Simulation summary

In5AlNi2Ir4 (I4/mmm)
functional: vdW-DF-cx
electronic DOS in a window of about ±0.4 eV centered on the Fermi energy: 0.356 states/eV per atom

aluminium diboride (P6/mmm)
functional: GGA-PBEsol
electronic DOS in a window of about ±0.4 eV centered on the Fermi energy: 0.125 states/eV per atom
Drude ħω_p (rms average over x, y and z): 9.039 eV
in-plane Drude plasma frequency: 8.357 eV
c-axis Drude plasma frequency: 10.27 eV
mean ρ_0 × λ over crystal directions: 8.999 10⁻¹⁶ Ω m²
ρ_0λ within the basal plane: 10.83 10⁻¹⁶ Ω m²

L10 PtCd
functional: WC
electronic DOS in a window of about ±0.4 eV centered on the Fermi energy: 0.269 states/eV per atom

AlB2N2P (P3m1)
functional: rVV10
electronic DOS in a window of about ±0.4 eV centered on the Fermi energy: 0.067 states/eV per atom

AuPtCuMn (Pmmm)
functional: GGA-PBEsol
electronic DOS in a window of about ±0.4 eV centered on the Fermi energy: 0.289 states/eV per atom
G_VRH: 68.44 GPa
aggregate Young's modulus Y (VRH): 182.7 GPa
highest Γ-point phonon frequency of the simulation cell: 243.2 cm⁻¹
largest atomic spin magnetic moment: 3.927 μB
ν (Hill average): 0.335

GdCo2IrPt2 (Imma)
functional: r2SCAN+SOC
electronic DOS in a window of about ±0.4 eV centered on the Fermi energy: 0.889 states/eV per atom
largest atomic spin magnetic moment: 6.707 μB
maximum on-site orbital magnetic moment (absolute value): 0.102 μB

Zn3FeZr2 (R-3m)
functional: optB86b-vdW
electronic DOS in a window of about ±0.4 eV centered on the Fermi energy: 0.930 states/eV per atom
largest atomic spin magnetic moment: 1.598 μB

La10PN (P2/m)
functional: AM05
electronic DOS in a window of about ±0.4 eV centered on the Fermi energy: 1.244 states/eV per atom

Zr2Fe2Al (C2/m)
functional: HISS
electronic DOS in a window of about ±0.4 eV centered on the Fermi energy: 0.368 states/eV per atom

PdNi7Si4 (I-42m)
functional: r²SCAN
electronic DOS in a window of about ±0.4 eV centered on the Fermi energy: 0.462 states/eV per atom
G_VRH: 59.14 GPa
aggregate Young's modulus Y (VRH): 160.2 GPa
stiffness matrix element C11: 278.8 GPa
stiffness matrix element C12: 108.4 GPa
stiffness matrix element C13: 164.8 GPa

TaNbGa2 (Pm)
functional: GGA-PBEsol
electronic DOS in a window of about ±0.4 eV centered on the Fermi energy: 0.287 states/eV per atom
highest Γ-point phonon frequency of the simulation cell: 309.0 cm⁻¹
enthalpy of mixing ΔH_mix from the Cmcm end members NbGa and TaGa: -2.188 meV atom⁻¹

InGeBi (Cm)
functional: HSE
electronic DOS in a window of about ±0.4 eV centered on the Fermi energy: 0.450 states/eV per atom

TiTa2Nb3N6 (P3m1)
functional: HSE
electronic DOS in a window of about ±0.4 eV centered on the Fermi energy: 0.200 states/eV per atom

Pd2Mg5Sr (Immm)
functional: r²SCAN
electronic DOS in a window of about ±0.4 eV centered on the Fermi energy: 0.457 states/eV per atom

Sn8Au2PdNi (I4/mmm)
functional: LDA
electronic DOS in a window of about ±0.4 eV centered on the Fermi energy: 0.470 states/eV per atom

Ag2B (Fm-3m)
functional: HISS
electronic DOS in a window of about ±0.4 eV centered on the Fermi energy: 0.318 states/eV per atom

Ti2ZrN3 (P4/mmm)
functional: GGA-PBEsol
electronic DOS in a window of about ±0.4 eV centered on the Fermi energy: 0.400 states/eV per atom
G_VRH: 180.8 GPa
aggregate Young's modulus Y (VRH): 445.6 GPa
stiffness matrix element C11: 515.4 GPa
stiffness matrix element C12: 205.3 GPa
stiffness matrix element C13: 115.2 GPa

MnRh (Pm-3m)
functional: MS-PBEl
remark: not the ground state
electronic DOS in a window of about ±0.4 eV centered on the Fermi energy: 1.008 states/eV per atom
largest atomic spin magnetic moment: 3.844 μB
expt.: MnRh (tetragonal CuAu (L1_0) type, P4/mmm): ordered moment = 2.3 μB (for Mn, 77 K, neutron diffraction)

Pb3GeSi10 (R3m)
functional: GGA-PBEsol
electronic DOS in a window of about ±0.4 eV centered on the Fermi energy: 0.167 states/eV per atom

Co2NiSi3P6 (C2)
functional: OFR2
electronic DOS in a window of about ±0.4 eV centered on the Fermi energy: 0.480 states/eV per atom

manganese mononitride (I4/mmm)
functional: HSE03
electronic DOS in a window of about ±0.4 eV centered on the Fermi energy: 0.217 states/eV per atom
largest atomic spin magnetic moment: 3.739 μB
expt.: MnN (theta-MnN, tetragonally distorted NaCl type, I4/mmm): ordered moment = 3.3 μB (for Mn, 300 K, neutron powder diffraction)

V3Ta3Se4 (Amm2)
functional: HSE
electronic DOS in a window of about ±0.4 eV centered on the Fermi energy: 0.612 states/eV per atom

Ni2CoScB2 (Cccm)
functional: r2SCAN+rVV10
electronic DOS in a window of about ±0.4 eV centered on the Fermi energy: 0.405 states/eV per atom

C14 MoBe2
functional: r2SCAN+D3(BJ)-ATM
electronic DOS in a window of about ±0.4 eV centered on the Fermi energy: 0.273 states/eV per atom